At the r2SCAN level, SrCu2O2 (space group I4_1/amd, no. 141) shows a volume of 14.6 Å³ per atom.

According to r2SCAN, MgHgSi2P4 (space group I-4, no. 82) has a volume of 21.0 Å³ per atom.

At the r2SCAN+rVV10 level, Sr2SnS4 (space group Ama2, no. 40) shows a volume of 26.7 Å³ per atom. When it is measured, the volume is 26.61 Å³/atom (diffraction).

According to r2SCAN, Al17O21N3 (space group P1, no. 1) has a volume of 9.2 Å³ per atom.

According to r2SCAN+rVV10, Tl3HoS3 (space group P2_1/m, no. 11) has a volume of 28.1 Å³ per atom.

At the r2SCAN level, Rb2GeS3 (space group C2/m, no. 12) shows a volume of 31.1 Å³ per atom. When it is measured, the volume is 30.40 Å³/atom (296 K, diffraction).

At the r2SCAN level, ThFeAl4 (space group Pmma) shows a volume of 17.6 Å³ per atom.

According to PBEsol, Ti3SnN (space group P4/mmm, no. 123) has a volume of 14.4 Å³ per atom.

According to r2SCAN+U, trirutile Ta2VO6 has a volume of 11.6 Å³ per atom. In experiments on it, the volume is 11.05 Å³/atom (diffraction).

According to r2SCAN+rVV10, Cu6I5Br (space group Cm, no. 8) has a volume of 26.0 Å³ per atom.

According to r2SCAN, LaIr2Si2 (space group P4/nmm) has a volume of 17.6 Å³ per atom. Experiment gives LaIr2Si2 (I4/mmm) a volume of 17.18 Å³/atom (diffraction).

At the r2SCAN level, CeNiBiH2 (space group P6_3/mmc, no. 194) shows a volume of 15.1 Å³ per atom.

At the r2SCAN level, La3Zn2Ge2 (space group Immm, no. 71) (spin-unpolarized) shows a volume of 25.5 Å³ per atom.

At the r2SCAN level, Sc7GeS5 (space group Cmcm, no. 63) shows a volume of 18.6 Å³ per atom.

At the r2SCAN+rVV10 level, 1T-VS2 (space group P-3m1) shows a volume of 17.6 Å³ per atom.

According to r2SCAN, Y3Au (space group Pnma, no. 62) has a volume of 29.1 Å³ per atom.